Simulation summary

Ga3AlN4 in Pm, No. 6 by GFN1-xTB (tight binding) => bulk elastic modulus 97 GPa
SnO2 in P3221 by PBE => bulk elastic modulus 16 GPa [experiment: SnO2 (cassiterite (rutile structure), P42/mnm): bulk modulus = 212.3 GPa (298 K, adiabatic)]
Ga3AlAs3Sb in P3m1, No. 156 by PBEsol => bulk elastic modulus 62 GPa
zincblende MgS by PBE+D3(BJ) => bulk elastic modulus 61 GPa [experiment: MgS (Fm-3m): bulk modulus = 78.9 GPa (powder, high-pressure equation of state)]
Ba3ZrSn2O9 in P-3m1, No. 164 by MACE-MPA-0 (machine-learned potential) => bulk elastic modulus 136 GPa
R8 Si in R-3 by spline MEAM (force field) (remark: doubtful: this method may have relaxed the cell to another structure than the given one) => bulk elastic modulus 213 GPa [experiment: bulk modulus = 108 GPa (Si-XII (r8), pressure derivative fixed at 5, compression)]
NaCl-type YS by PBEsol => bulk elastic modulus 105 GPa [experiment: bulk modulus = 93 GPa (powder, high-pressure energy-dispersive XRD)]
zincite (ZnO) by PBE => bulk elastic modulus 130 GPa [experiment: bulk modulus = 142.4 GPa (wurtzite)]
IrAl in Pm-3m, on the lattice of NiAl by PET-OMAD-S (machine-learned potential) => bulk elastic modulus 426 GPa
MgAg2Al in Fm-3m, No. 225 by PBE => bulk elastic modulus 81 GPa
Ga3P2Sb in P3m1, on the lattice of In3P2Sb by LDA => bulk elastic modulus 21 GPa
Pd in Fm-3m, No. 225 by PBE => bulk elastic modulus 169 GPa [experiment: bulk modulus = 193 GPa (fcc, 298 K, from elastic constants)]
ScLuSi2O7 in C2, No. 5 by SevenNet-0 (machine-learned potential) => bulk elastic modulus 149 GPa
BaAl2PbO6 in P4/mmm, No. 123 by MACE-MPA-0 (machine-learned potential) => bulk elastic modulus 130 GPa
In3GaAs3Bi in Amm2, No. 38 by LDA => bulk elastic modulus 53 GPa
body-centered cubic K by PET-MAD-S 1.6 (machine-learned potential) => bulk elastic modulus 3 GPa [experiment: bulk modulus = 3.2 GPa (isothermal)]
Ba3Ge2 in P43212, No. 96 by PBEsol => bulk elastic modulus 32 GPa
Sr2MgB2S6 in C2/m by SevenNet-l3i5 (machine-learned potential) => bulk elastic modulus 39 GPa
TiNbCN in P-6m2, No. 187 by PBEsol => bulk elastic modulus 244 GPa
Fe5Mn3Pt2 in R-3m, No. 166 by PET-OMat-S (machine-learned potential) => bulk elastic modulus 106 GPa
CuAu-ordered Ga2PAs by SevenNet-0 (machine-learned potential) => bulk elastic modulus 68 GPa
double perovskite Ba2CoReO6 by SevenNet-0 (machine-learned potential) => bulk elastic modulus 101 GPa
MgPt4Sn in F-43m, No. 216 by SevenNet-0 (machine-learned potential) => bulk elastic modulus 161 GPa
cubic K3Bi in Fm-3m by PBE => bulk elastic modulus 12 GPa